DFT results

Calculations on MoHgBa2O6 (space group Fm-3m, #225) with MACE-MPA-0 (machine-learned potential) yield a volume of 15.7 Å³ per atom.
Calculations on Mn8CdCaAs4 (space group P2/m, #10) with MACE-MPA-0 (machine-learned potential) (remark: doubtful: it relaxed to a cell whose proportions differ from the given one's by over 8%) yield a volume of 16.0 Å³ per atom.
Calculations on Al2Pd2La (space group P4/nmm, #129) with r2SCAN yield a volume of 19.7 Å³ per atom.
With r2SCAN+rVV10, we obtain for C12H12N2S2 (space group P-1, #2) (at 3 GPa) a volume of 8.7 Å³ per atom.
With HSE06, we obtain for Mo2InCsO8 (space group P-3m1, #164) (-1.2% uniaxial strain along [11-20]) a volume of 20.6 Å³ per atom.
With r2SCAN, we obtain for ordered Sn0.75Ge0.25O2 (space group Pmmm, #47) a volume of 11.5 Å³ per atom.
With LDA, we obtain for AlAgPtRh (space group F-43m, #216) (at 10 GPa) a volume of 13.9 Å³ per atom.
Calculations on RuNb7 (space group Im-3m, #229) (+1.5% uniaxial strain along [001]) with r2SCAN yield a volume of 17.3 Å³ per atom.
Calculations on MoFeIr2 (space group P4/mmm) with optB86b-vdW yield a volume of 13.6 Å³ per atom.
With PET-OMat-S (machine-learned potential), we obtain for CuTa (space group Pm-3m, #221) a volume of 15.1 Å³ per atom.
Calculations on C7H4BrNS (space group P2_1, #4) (at 3 GPa) with HSE06+D3 yield a volume of 10.9 Å³ per atom.
With MACE-MPA-0 (machine-learned potential), we obtain for B5N3As2 (space group Cm, #8) (+1% biaxial strain in the (001) plane) (remark: doubtful: it relaxed to a cell whose proportions differ from the given one's by over 8%) a volume of 8.9 Å³ per atom.
With PBEsol, we obtain for In4GeBi2Te (space group I-42m, #121) a volume of 35.0 Å³ per atom.
With PET-OMat-S (machine-learned potential), we obtain for iron digermanide (space group C2/m, #12) a volume of 14.5 Å³ per atom.
With HSE06, we obtain for scheelite-type scandium orthovanadate (-2.4% uniaxial strain along [110]) a volume of 10.4 Å³ per atom. As measured, unstrained ScVO4 (I41/amd) has a volume of 11.72 Å³/atom (diffraction).
Calculations on CrMo2WC4 (space group Imm2, #44) (Imm2 order with 44% unlike pairs) with MACE-MPA-0 (machine-learned potential) yield a volume of 9.9 Å³ per atom.